compound  symmetry  system  theory  remark  result  measured
monoclinic ordered In0.625Ga0.125Al0.25As0.75Sb0.25  Pm  -  PET-MAD-S 1.6 (machine-learned potential)  -  bulk modulus B 56 GPa  -
rock salt holmium arsenide  -  (110)-plane biaxial strain: -3%  PET-OMat-S (machine-learned potential)  not the ground state  mean atomic volume 23 Å3/atom  unstrained HoAs (Fm-3m): volume = 24.02 Å³/atom (diffraction)